{"compound": "HgZn3Te4", "space_group": "I-42m", "method": "HSE06", "cell volume per atom [Å3/atom]": 30}
{"compound": "AlSb", "space_group": "R-3m", "system": "at 2 GPa", "method": "LDA+SOC", "cell volume per atom [Å3/atom]": 21, "measured": "AlSb (F-43m) at ambient pressure: volume 28.86 Å³/atom (diffraction)"}
{"compound": "LiVPtHg", "space_group": "F-43m", "method": "HSE06", "cell volume per atom [Å3/atom]": 15}
{"compound": "BaFeNiP2", "space_group": "F222", "method": "MGGAC", "calculated bandgap energy [eV]": 0.0}
{"compound": "MnHfO4", "space_group": "P2_1/c, no. 14", "method": "optB88-vdW", "largest on-site spin moment [μ_B]": 2.613}
{"compound": "C10H4Cl2N4S4", "space_group": "P2_1/c, no. 14", "method": "rVV10", "electron effective mass [m0]": 1.42}
{"compound": "ZnSr3S4", "space_group": "P4/mmm, no. 123", "method": "mBEEF", "calculated minimum direct band gap [eV]": 2.038}
{"compound": "Ag2PbC2O6", "space_group": "P-3, no. 147", "method": "r2SCAN+rVV10", "calculated minimum direct band gap [eV]": 3.255}
{"compound": "Rh8HfCa3", "space_group": "P3m1, no. 156", "method": "MS-B86bl", "remark": "doubtful: it includes the strain energy of another functional's geometry", "enthalpy of formation [eV per atom]": -0.4}
{"compound": "PdMoTiTa", "space_group": "P4mm, no. 99", "method": "PBEsol", "density of states within about 0.2 eV of the Fermi energy [states/eV per atom]": 0.778, "mean Fermi velocity ⟨v_F⟩ [10⁵ m/s]": 3.504}
{"compound": "MnIr2Al", "space_group": "P4/mmm", "method": "vdW-DF2", "remark": "doubtful: it includes the strain energy of another functional's geometry", "enthalpy of formation [eV per atom]": -0.6}
{"compound": "Hg3P2 (mercury(II) phosphide)", "space_group": "P4_2/nmc, no. 137", "method": "PBEsol", "enthalpy of formation [eV per atom]": 0.2}
{"compound": "C20H18F2N2O4", "space_group": "P-1, no. 2", "method": "rVV10", "maximum first-shell O–neighbour separation r_max [Å]": 1.269}
{"compound": "RuZrSi", "space_group": "P-62m, no. 189", "system": "+4.5% uniaxial strain along [11-20]", "method": "HSE06", "density of states within about 0.2 eV of the Fermi energy [states/eV per atom]": 0.307}
{"compound": "Sb2PBi", "space_group": "I-42d", "method": "r²SCAN", "density ρ [g/cm3]": 7.552, "mean nearest-neighbour distance [Å]": 2.914, "a [Å]": 8.267, "c-axis lattice parameter [Å]": 6.222, "average distance from the Sb site to its 4 nearest neighbors [Å]": 3.002}
{"compound": "V2NiS6", "space_group": "C2/m, no. 12", "method": "rev-vdW-DF2", "density of states within about 0.2 eV of the Fermi energy [states/eV per atom]": 0.589}
{"compound": "RuPd", "space_group": "P-3m1, no. 164", "method": "r²SCAN", "bulk elastic modulus [GPa]": 243}
{"compound": "CaAu2Al", "space_group": "P63/mmc", "method": "r²SCAN", "cell volume per atom [Å3/atom]": 21}
{"compound": "Co3WSi5", "space_group": "I-4m2, no. 119", "system": "+1.6% biaxial strain in the (001) plane", "method": "PBEsol+SOC", "density of states within about 0.2 eV of the Fermi energy [states/eV per atom]": 0.283}
{"compound": "Al4Ga2Sb5P", "space_group": "P3m1, no. 156", "method": "r2SCAN+SOC", "calculated bandgap energy [eV]": 0.1}
{"compound": "ScSb3S3Te3", "space_group": "Pm, no. 6", "method": "MACE-MPA-0 (machine-learned potential)", "remark": "doubtful: it includes the strain energy of another functional's geometry", "enthalpy of formation [eV per atom]": -0.5}
{"compound": "NiVSi3", "space_group": "P2/m, no. 10", "method": "MACE-MPA-0 (machine-learned potential)", "enthalpy of formation [eV per atom]": -0.2}
{"compound": "Sb (antimony)", "space_group": "C2/m, no. 12", "method": "HSE06+D3(BJ)", "cell volume per atom [Å3/atom]": 29, "measured": "Sb (R-3m): volume 29.96 Å³/atom (4 K, diffraction)"}
{"compound": "CuPd4In", "space_group": "Cmmm", "method": "PET-OMat-S (machine-learned potential)", "shear modulus (VRH average) [GPa]": 47.13, "E_Hill [GPa]": 127.5, "Voigt-Reuss-Hill Poisson ratio ν_VRH": 0.353, "aggregate compressional wave velocity V_P [km s⁻¹]": 4.392, "speed of sound (shear waves, polycrystal) [km s⁻¹]": 2.093, "θ_D from the mean sound velocity [K]": 280.9}